{"formula": "MgWSe4", "sg": "No. 15", "xc": "HSE06", "calculated bandgap energy [eV]": 0.6}
{"formula": "InGaAl2P4", "sg": "R3m", "xc": "PBEsol", "calculated bandgap energy [eV]": 1.1}
{"formula": "MgY2Cu", "sg": "No. 99", "xc": "HSE06", "calculated bandgap energy [eV]": 0.0}
{"formula": "CsAg2I3", "sg": "No. 71", "xc": "MS1", "calculated bandgap energy [eV]": 2.2}
{"formula": "anti-K2NiF4-type K4OBr2", "xc": "HSE06", "calculated bandgap energy [eV]": 2.2}
{"formula": "Ba4SnGeSeS7", "sg": "No. 1", "xc": "HSE06", "calculated bandgap energy [eV]": 3.3}
{"formula": "MnAl2S2Se2", "sg": "No. 1", "xc": "DD-RSH-CAM", "calculated bandgap energy [eV]": 4.0}
{"formula": "LaPd4Zn", "sg": "Cmmm", "case": "-1.5% biaxial strain in the (100) plane", "xc": "SCAN", "calculated bandgap energy [eV]": 0.0}
{"formula": "MgGeN2 (magnesium germanium nitride)", "sg": "No. 166", "case": "(10-10)-plane biaxial strain: +3%, cell clamped out of plane", "expt.": "MgGeN2 (Pna21): band gap 4.28 eV (film, optical transmittance)", "xc": "HSE06", "calculated bandgap energy [eV]": 3.2}
{"formula": "Y2Sc", "sg": "No. 63", "xc": "HSE06", "calculated bandgap energy [eV]": 0.0}
{"formula": "EuAuGe", "sg": "No. 187", "xc": "PBEsol", "calculated bandgap energy [eV]": 0.0}
{"formula": "shandite-type Ni3In2Se2", "case": "P = 16 GPa", "xc": "HSE06", "calculated bandgap energy [eV]": 0.0}
{"formula": "LaAgO", "sg": "No. 129", "xc": "HSE06", "calculated bandgap energy [eV]": 0.0}
{"formula": "Ga4Te3Se3", "sg": "No. 1", "case": "P = 4 GPa", "xc": "HISS", "calculated bandgap energy [eV]": 2.2}
{"formula": "CaPdF6", "sg": "No. 225", "case": "biaxially strained by +1% in the (111) plane", "xc": "HSE06", "calculated bandgap energy [eV]": 4.3}
{"formula": "As2SSe2", "sg": "No. 166", "case": "(0001)-plane biaxial strain: +3%, cell clamped out of plane", "expt.": "unstrained As2SSe2 (amorphous): optical gap 1.62 eV (298 K, glass; edge at 15% transmission, 0.178 cm thick (absorption about 8 cm-1), optical transmission)", "xc": "HSE06+D3(BJ)", "calculated bandgap energy [eV]": 0.6}
{"formula": "Ti2Zr2BiSb", "sg": "Cmcm", "xc": "HSEsol", "calculated bandgap energy [eV]": 0.0}
{"formula": "zinc-blende ZnSe", "sg": "No. 216", "expt.": "band gap 2.67 eV (300 K, direct)", "xc": "HSE06", "calculated bandgap energy [eV]": 2.5}
{"formula": "CsYHgBr6", "sg": "No. 149", "case": "P = 3 GPa", "xc": "evGW@r²SCAN", "calculated bandgap energy [eV]": 4.5}
{"formula": "InGaSSe", "sg": "P3m1", "case": "+1.5% biaxial strain in the (0001) plane, other dimensions held", "xc": "CAM-B3LYP", "calculated bandgap energy [eV]": 3.6}
{"formula": "Na4RaP2", "sg": "No. 166", "case": "uniaxial ε_[1-100] = -3%, ε⊥ = 0", "xc": "LDA", "calculated bandgap energy [eV]": 0.6}
{"formula": "MoN2F4", "sg": "No. 2", "case": "P = 1 GPa", "xc": "rVV10", "remark": "doubtful: the gap is so narrow that the bands may be crossed or inverted", "calculated bandgap energy [eV]": 0.0}
{"formula": "CsRbCa2AsSb", "sg": "P4mm", "xc": "HSE06", "calculated bandgap energy [eV]": 2.1}
{"formula": "Ba2ScAsO6", "sg": "Fm-3m", "xc": "DD-RSH-CAM", "calculated bandgap energy [eV]": 6.0}